Computed values

Crystal & Symmetry & System & Method & Remark & Result & experiment \\
\hline
Ca$_{2}$Ru$_{2}$Zn & No. 71 & - & r²SCAN & - & density of states within about 0.2 eV of the Fermi level 0.355 states/eV per atom & - \\
SrReTeO6 & P312 & - & PBEsol+SOC & - & density of states within about 0.2 eV of the Fermi level 0.427 states/eV per atom; largest spin moment on one atom 0.716 μB; largest orbital moment on one atom, in size 0.157 μB & - \\
Ta$_{3}$ZnN & No. 63 & - & SOGGA11 & - & density of states within about 0.2 eV of the Fermi level 0.377 states/eV per atom & - \\
ZrRuCoGa & No. 216 & - & r²SCAN & - & density of states within about 0.2 eV of the Fermi level 0.108 states/eV per atom; shear modulus (Hill average) 96.92 GPa; Young's modulus (Hill average) 249.8 GPa; elastic constant C11 324.6 GPa; elastic constant C12 133.7 GPa; elastic constant C44 97.92 GPa & - \\
α-Co & No. 194 & - & r²SCAN & - & density of states within about 0.2 eV of the Fermi level 0.789 states/eV per atom; spin polarisation near the Fermi level -68.95 %; shear modulus (Hill average) 80.15 GPa; Young's modulus (Hill average) 214.5 GPa; elastic constant C11 330.9 GPa; elastic constant C12 218.3 GPa & shear modulus = 79 GPa, Young's modulus = 211 GPa (in tension), C11 = 295 GPa (hexagonal, single crystal, 298 K), C12 = 165 GPa (single crystal, 300 K) \\
HfPd$_{5}$Al$_{4}$ & No. 123 & - & LDA & - & density of states within about 0.2 eV of the Fermi level 0.506 states/eV per atom & - \\
CoNiP & No. 129 & -3% biaxial strain parallel to (100) & WC & doubtful: the average over energy may be far from the value at the Fermi level itself, and can even change the other way & density of states within about 0.2 eV of the Fermi level 0.216 states/eV per atom & - \\
ScSi2 & Fm-3m & - & HSE06 & - & density of states within about 0.2 eV of the Fermi level 0.360 states/eV per atom; mean Fermi velocity 9.316 10⁵ m/s & - \\
Co5Al4 & I4/mmm & - & rSCAN & - & density of states within about 0.2 eV of the Fermi level 0.446 states/eV per atom; spin polarisation near the Fermi level -28.49 %; largest spin moment on one atom 1.506 μB & - \\
Ge7C & P-43m & - & SCAN & - & density of states within about 0.2 eV of the Fermi level 0.083 states/eV per atom & - \\
TaVMoGa$_{4}$ & No. 119 & - & LDA & doubtful: the average over energy may be far from the value at the Fermi level itself, and can even change the other way & density of states within about 0.2 eV of the Fermi level 0.670 states/eV per atom & - \\
WMnPd$_{4}$ & No. 123 & - & SCAN & not the ground state & density of states within about 0.2 eV of the Fermi level 0.474 states/eV per atom; spin polarisation near the Fermi level 3.67 %; largest spin moment on one atom 4.089 μB & - \\
NiAs-type PtSn & P63/mmc & +1.5% biaxial strain in the (11-20) plane & BEEF-vdW & - & density of states within about 0.2 eV of the Fermi level 0.443 states/eV per atom; mean Fermi velocity 8.345 10⁵ m/s; energy relative to the unstrained cell 4.449 meV/atom; mean in-plane stress, positive in tension 2.245 GPa & - \\
TaRhCoCu & No. 216 & - & HSE06 & - & density of states within about 0.2 eV of the Fermi level 0.155 states/eV per atom; mean Fermi velocity 5.067 10⁵ m/s & - \\
NiSe$_{2}$ & No. 164 & - & HSE06 & - & density of states within about 0.2 eV of the Fermi level 0.356 states/eV per atom; mean Fermi velocity 5.026 10⁵ m/s & - \\
Ba$_{2}$Ag$_{4}$Sn$_{3}$P & No. 115 & sheared by +4.5% between the [110] and [001] axes & TPSS & - & density of states within about 0.2 eV of the Fermi level 0.460 states/eV per atom & - \\